With GGA-PBEsol, we obtain for TaRu2Si [P4/mmm, #123] an elastic constant C13 of 219.5 GPa, an elastic constant C33 of 396.6 GPa, an elastic constant C44 of 116.1 GPa, a Drude plasma energy ħω_p averaged over directions of 5.876 eV, a bare in-plane plasma frequency ωp,ab of 6.739 eV and a c-axis unscreened plasma energy of 3.570 eV.
With N12, we obtain for CsRb2Br3 [P-3m1, #164] an elastic constant C13 of 8.36 GPa, an elastic constant C33 of 17.17 GPa, an elastic constant C44 of 8.49 GPa, a Poisson's ratio from the Hill-averaged bulk and shear moduli of 0.269, a speed of sound (longitudinal, polycrystalline) of 2.372 km s⁻¹ and a transverse wave speed cT in a polycrystalline solid of 1.334 km s⁻¹.
Calculations on Bi4As2S3 [P-3m1, #164] with rVV10 yield an elastic constant C13 of 27.50 GPa, an elastic constant C33 of 53.85 GPa, an elastic constant C44 of 29.65 GPa and a Poisson's ratio from the Hill-averaged bulk and shear moduli of 0.244.
Calculations on ScZrRuCo [P4mm, #99] with GGA-PBEsol yield an elastic constant C13 of 89.55 GPa, an elastic constant C33 of 277.9 GPa, an elastic constant C44 of 54.22 GPa, a Poisson's ratio from the Hill-averaged bulk and shear moduli of 0.306, a speed of sound (longitudinal, polycrystalline) of 5.702 km s⁻¹ and a transverse wave speed cT in a polycrystalline solid of 3.015 km s⁻¹.
With GGA-PBEsol, we obtain for CaYPd2 [P4/mmm, #123] an elastic constant C13 of 47.28 GPa, an elastic constant C33 of 109.7 GPa, an elastic constant C44 of 28.51 GPa, a Poisson's ratio from the Hill-averaged bulk and shear moduli of 0.309, a speed of sound (longitudinal, polycrystalline) of 4.068 km s⁻¹ and a transverse wave speed cT in a polycrystalline solid of 2.137 km s⁻¹.
With GGA-PBEsol, we obtain for Ba2SbBr [R-3m, #166] an elastic constant C13 of 16.81 GPa, an elastic constant C33 of 24.65 GPa, an elastic constant C44 of 16.92 GPa, a Poisson's ratio from the Hill-averaged bulk and shear moduli of 0.261, a speed of sound (longitudinal, polycrystalline) of 2.872 km s⁻¹ and a transverse wave speed cT in a polycrystalline solid of 1.635 km s⁻¹.
With GGA-PBEsol, we obtain for Sc2InAlN4 [R3m, #160] an elastic constant C13 of 99.19 GPa, an elastic constant C33 of 438.9 GPa, an elastic constant C44 of 121.0 GPa, a Poisson's ratio from the Hill-averaged bulk and shear moduli of 0.238, a speed of sound (longitudinal, polycrystalline) of 8.426 km s⁻¹ and a transverse wave speed cT in a polycrystalline solid of 4.942 km s⁻¹.
Calculations on GeTe [P63/mmc, #194] with GGA-PBEsol yield an elastic constant C13 of 44.44 GPa, an elastic constant C33 of 94.16 GPa, an elastic constant C44 of 47.56 GPa, a Poisson's ratio from the Hill-averaged bulk and shear moduli of 0.280, a speed of sound (longitudinal, polycrystalline) of 3.728 km s⁻¹ and a transverse wave speed cT in a polycrystalline solid of 2.062 km s⁻¹. As measured, GeTe (R3m) has a Poisson's ratio of 0.27 (resonant ultrasound spectroscopy at room temperature), a longitudinal speed of sound of 3437 m/s and a transverse speed of sound of 1.8 km/s (polycrystal, resonant ultrasound spectroscopy).
With r2SCAN+D3(BJ), we obtain for Zr2Sn3S7Se3 [P3m1] an elastic constant C13 of 10.51 GPa, an elastic constant C33 of 31.33 GPa, an elastic constant C44 of 9.73 GPa and a Poisson's ratio from the Hill-averaged bulk and shear moduli of 0.232.
With GGA-PBEsol, we obtain for Ba5V4O15 [P-3m1, #164] an elastic constant C13 of 55.53 GPa, an elastic constant C33 of 190.4 GPa, an elastic constant C44 of 34.14 GPa, a Poisson's ratio from the Hill-averaged bulk and shear moduli of 0.342, a speed of sound (longitudinal, polycrystalline) of 5.203 km s⁻¹ and a transverse wave speed cT in a polycrystalline solid of 2.551 km s⁻¹.
With GGA-PBEsol, we obtain for BaMgPdCd [R3m, #160] an elastic constant C13 of 19.52 GPa, an elastic constant C33 of 51.43 GPa, an elastic constant C44 of 11.97 GPa, a Poisson's ratio from the Hill-averaged bulk and shear moduli of 0.314, a speed of sound (longitudinal, polycrystalline) of 3.190 km s⁻¹ and a transverse wave speed cT in a polycrystalline solid of 1.661 km s⁻¹.
Calculations on ZrLiSi [P-6m2] with HISS yield an elastic constant C13 of 71.29 GPa, an elastic constant C33 of 194.5 GPa, an elastic constant C44 of 100.0 GPa, a Poisson's ratio from the Hill-averaged bulk and shear moduli of 0.187, a speed of sound (longitudinal, polycrystalline) of 7.184 km s⁻¹ and a transverse wave speed cT in a polycrystalline solid of 4.457 km s⁻¹.
With GGA-PBEsol, we obtain for Pd2AuIn [P4/mmm, #123] an elastic constant C13 of 142.8 GPa, an elastic constant C33 of 221.7 GPa, an elastic constant C44 of 84.73 GPa, a Poisson's ratio from the Hill-averaged bulk and shear moduli of 0.336, a speed of sound (longitudinal, polycrystalline) of 4.316 km s⁻¹ and a transverse wave speed cT in a polycrystalline solid of 2.147 km s⁻¹.
Calculations on BeZn3S4 [P-4m2, #115] with GGA-PBEsol yield an elastic constant C13 of 66.56 GPa, an elastic constant C33 of 120.0 GPa, an elastic constant C44 of 53.24 GPa, a Poisson's ratio from the Hill-averaged bulk and shear moduli of 0.294, a speed of sound (longitudinal, polycrystalline) of 5.930 km s⁻¹ and a transverse wave speed cT in a polycrystalline solid of 3.206 km s⁻¹.
With rVV10, we obtain for BiAlSe3 [R3m, #160] an elastic constant C13 of 19.91 GPa, an elastic constant C33 of 45.56 GPa, an elastic constant C44 of 10.13 GPa and a Poisson's ratio from the Hill-averaged bulk and shear moduli of 0.377.
With GGA-PBEsol, we obtain for HfZr2Al [I4/mmm, #139] an elastic constant C13 of 75.05 GPa, an elastic constant C33 of 157.3 GPa, an elastic constant C44 of 72.33 GPa, a Drude plasma energy ħω_p averaged over directions of 3.992 eV, a bare in-plane plasma frequency ωp,ab of 4.431 eV and a c-axis unscreened plasma energy of 2.921 eV.
With r²SCAN, we obtain for ScS [P-6m2, #187] an elastic constant C13 of 55.75 GPa, an elastic constant C33 of 245.9 GPa, an elastic constant C44 of 76.91 GPa, a Poisson's ratio from the Hill-averaged bulk and shear moduli of 0.236, a speed of sound (longitudinal, polycrystalline) of 7.348 km s⁻¹ and a transverse wave speed cT in a polycrystalline solid of 4.318 km s⁻¹.
With GGA-PBEsol, we obtain for Ag4I3Br [I-42m] an elastic constant C13 of 32.53 GPa, an elastic constant C33 of 38.62 GPa, an elastic constant C44 of 9.03 GPa, a Poisson's ratio from the Hill-averaged bulk and shear moduli of 0.420, a speed of sound (longitudinal, polycrystalline) of 2.722 km s⁻¹ and a transverse wave speed cT in a polycrystalline solid of 1.012 km s⁻¹.
With GGA-PBEsol, we obtain for Sc2SnN [R-3m] an elastic constant C13 of 55.27 GPa, an elastic constant C33 of 226.0 GPa, an elastic constant C44 of 62.76 GPa, a Drude plasma energy ħω_p averaged over directions of 4.067 eV, a direction-averaged ρλ of 18.59 10⁻¹⁶ Ω m² and a basal-plane ρλ of 13.85 10⁻¹⁶ Ω m².
With GFN1-xTB (tight binding), we obtain for TiSi3C4 [P-4m2, #115] an elastic constant C13 of 133.3 GPa, an elastic constant C33 of 259.1 GPa, an elastic constant C44 of 83.76 GPa, a Poisson's ratio from the Hill-averaged bulk and shear moduli of 0.299, a speed of sound (longitudinal, polycrystalline) of 9.513 km s⁻¹ and a transverse wave speed cT in a polycrystalline solid of 5.092 km s⁻¹.
With r²SCAN, we obtain for CuGa3P2Se2 [P-4m2, #115] an elastic constant C13 of 58.47 GPa, an elastic constant C33 of 115.0 GPa, an elastic constant C44 of 51.31 GPa, a Poisson's ratio from the Hill-averaged bulk and shear moduli of 0.274, a speed of sound (longitudinal, polycrystalline) of 5.269 km s⁻¹ and a transverse wave speed cT in a polycrystalline solid of 2.942 km s⁻¹.
With r²SCAN, we obtain for BaSrAg2P2 [P-3m1, #164] an elastic constant C13 of 29.85 GPa, an elastic constant C33 of 82.64 GPa, an elastic constant C44 of 33.39 GPa, a Poisson's ratio from the Hill-averaged bulk and shear moduli of 0.235, a speed of sound (longitudinal, polycrystalline) of 4.410 km s⁻¹ and a transverse wave speed cT in a polycrystalline solid of 2.596 km s⁻¹.
Calculations on Al3Ga3P4As2 [P3m1, #156] with GGA-PBEsol yield an elastic constant C13 of 40.48 GPa, an elastic constant C33 of 161.0 GPa, an elastic constant C44 of 40.69 GPa, a Poisson's ratio from the Hill-averaged bulk and shear moduli of 0.258, a Vickers hardness HV from an empirical formula of 7.002 GPa and a speed of sound (longitudinal, polycrystalline) of 6.201 km s⁻¹.
Calculations on Sc2HfAg [P4/mmm, #123] with HSE yield an elastic constant C13 of 59.13 GPa, an elastic constant C33 of 113.1 GPa, an elastic constant C44 of 54.03 GPa, a Poisson's ratio from the Hill-averaged bulk and shear moduli of 0.287, a speed of sound (longitudinal, polycrystalline) of 4.281 km s⁻¹ and a transverse wave speed cT in a polycrystalline solid of 2.341 km s⁻¹.